Calculated properties

formula & space group & case & functional & remark & net moment [μB per atom] & lab value \\
\hline
L12 FeNi$_3$ & No. 221 & - & r2SCAN meta-GGA & - & 1.31 & saturation moment per atom = 1.22 μB (single crystal, 300 K, atomically ordered, volume magnetization) \\
Ce$_2$O$_3$ (cerium oxide) & No. 164 & - & DFT (PBEsol) & - & 0.40 & - \\
L12 PdNi$_3$ & No. 221 & - & DFT (PBE) & - & 0.60 & Ni0.75Pd0.25 (alloy, Fm-3m): saturation moment per atom = 0.59 μB \\
FeSbO$_4$ & No. 109 & - & DFT (PBE) & - & 0.50 & - \\
MnSe & - & (001) film, about 8 Å thick & DFT (PBEsol) & not the ground state & 2.32 & - \\
NaLi5MnCl8 & Immm & - & RPBE & - & 0.33 & - \\
FeBr3 & R-3 & sheet, 2 layers & rev-vdW-DF2 & - & 1.25 & - \\
Co2Ir7Ag2Cu & Pm & - & DFT (PBEsol) & - & 0.34 & - \\
B2 NiMn & Pm-3m & (110) surface, 6.1 Å film & DFT (PBEsol) & - & 2.13 & - \\
CoCu & C2/m & (100) surface, 8.1 Å film & r2SCAN meta-GGA & - & 0.88 & - \\
Co & No. 227 & - & DFT (PBE) & - & 1.73 & Co (phase not stated): saturation moment per atom = 1.72 μB (saturation, low temperature) \\
LiCrF$_4$ (lithium chromium fluoride) & No. 10 & - & HSEsol & - & 0.50 & - \\
VNbO$_4$ (vanadium niobium oxide) & No. 14 & (010) surface plane, film thickness 4.7 Å & DFT (PBE) & - & 0.33 & - \\
GdYSb$_2$ (gadolinium yttrium antimonide) & No. 166 & (11$\bar{2}$0) surface plane, film thickness 4.4 Å & r2SCAN+D3(BJ) & - & 1.75 & - \\
CuAlSnO$_4$ (copper aluminum tin oxide) & No. 74 & - & DFT (PBEsol) & - & 0.04 & - \\
TiV$_2$MoO$_8$ (titanium vanadium molybdenum oxide) & No. 2 & - & BLYP & - & 0.29 & - \\
(11$\bar{2}$0)-oriented intermetallic FePtNi surface & No. 156 & film thickness 5.3 Å & DFT (PBEsol) & - & 1.30 & - \\
CrFeSeTe & No. 156 & - & vdW-DF-cx & - & 1.00 & - \\
CrOCl & Pmmn & sheet, 2 layers & PBEsol+U & - & 1.00 & - \\
L10 FePt & P4/mmm & (110) surface, 3.8 Å film & DFT (PBEsol) & - & 1.80 & - \\
intermetallic CoPd & No. 59 & - & DFT (PBEsol) & - & 1.07 & CoPd (phase not stated): saturation moment per atom = 1.16 μB \\
Fe2NiSi & F-43m & - & DFT (PBE) & - & 1.19 & saturation moment per atom = 1.025 μB (inverse Heusler, Hg2CuTi type, SQUID magnetometry) \\
intermetallic Co$_3$Cu & No. 221 & - & DFT (PBEsol) & - & 1.28 & - \\
VFeB$_2$ (vanadium iron boride) & No. 38 & (010) surface plane, film thickness 6.0 Å & DFT (PBE) & - & 0.47 & - \\